{"compound": "Cs₄CdNi₃F₁₂", "space_group": "#166", "system": "under biaxial strain of +3.6% in the (0001) plane, other dimensions fixed", "method": "PBEsol", "net magnetic moment μ [μB per atom]": 0.3}
{"compound": "CaCrB3O7", "space_group": "Cmme", "method": "r2SCAN", "net magnetic moment μ [μB per atom]": 0.2}
{"compound": "Cd₇Si", "space_group": "#123", "method": "PBEsol", "ΔEf [eV atom⁻¹]": 0.1}
{"compound": "NbWTe4", "system": "sheet", "method": "PBE+SOC", "near-Fermi-level density of states (DOS, window half-width ≈ 0.2 eV) [states/eV per atom]": 0.643}
{"compound": "Al3PAs2", "space_group": "I-4m2", "system": "+2.25% uniaxial strain along [100], other dimensions held", "method": "LDA", "E_strain [meV/atom]": 4.744, "uniaxial stress (+ tensile, − compressive) [GPa]": 3.142}
{"compound": "NbOBrI", "system": "two-dimensional (2D) nanosheet, under an in-plane biaxial strain of +1.5%", "method": "LAK", "IP [eV]": 5.8}
{"compound": "ordered BaZr₀.₅Ti₀.₅O₃", "space_group": "#225", "method": "PBE", "energy per atom referenced to the P4/mmm structure [meV/atom]": -10.63}
{"compound": "Mn₃SnN", "space_group": "#166", "system": "under biaxial strain of +2.4% in the (0001) plane, other dimensions fixed", "expt.": "unstrained Mn3SnN (Pm-3m): ordered moment = 2.5 μB (powder, for Mn, 250 K, neutron diffraction)", "method": "LDA", "near-Fermi-level density of states (DOS, window half-width ≈ 0.4 eV) [states/eV per atom]": 0.612, "maximum atom-resolved spin moment [μB]": 3.142}